HSE06@PBE run on Li2SrTaNbO7 in I4mm, -3% [001] uniaxial strain finished: calculated bandgap = 3.58 eV
revPBE run on 6H-SiC finished: calculated bandgap = 2.06 eV; vs observed: band gap 2.9 eV (6H)
HSE06@PBE run on In5GaSe6, sheet finished: calculated bandgap = 2.15 eV
rVV10 run on SrSnBr4 in P4/nmm, P = 4 GPa finished: calculated bandgap = 2.02 eV
HSE06@PBE run on AgH4SbO4 in P2/m, on the lattice of AgH4AsO4 finished: calculated bandgap = 2.38 eV
PBEsol run on paraelectric LiNbO3 in R-3c, -1.5% biaxial strain in the (0001) plane finished: calculated bandgap = 2.57 eV; vs observed: unstrained LiNbO3 (R3c): band gap 4.0 eV (approximate)
PBEsol run on Y2Ni12As7 in P-6, +2% (0001) biaxial strain finished: calculated bandgap = 0.00 eV
GW (G0W0 from PBE) run on CuAu-ordered AlGaAs2 in P-4m2 finished: calculated bandgap = 1.88 eV
PBE run on Ni7Al2Ge2 in P-6m2, -0.75% (0001) biaxial strain finished: calculated bandgap = 0.00 eV
PBEsol+SOC run on SnS in F-43m finished: calculated bandgap = 0.00 eV; vs observed: SnS (orthorhombic, Pnma): band gap 1.07 eV (ceramic)
LDA run on Cd2Zn3S3Se2 in R3m, -1.6% (0001) biaxial strain finished: calculated bandgap = 0.98 eV
PBE+D3(BJ) run on MoNbS4 in P-6m2, +2.4% (0001) biaxial strain finished: calculated bandgap = 0.00 eV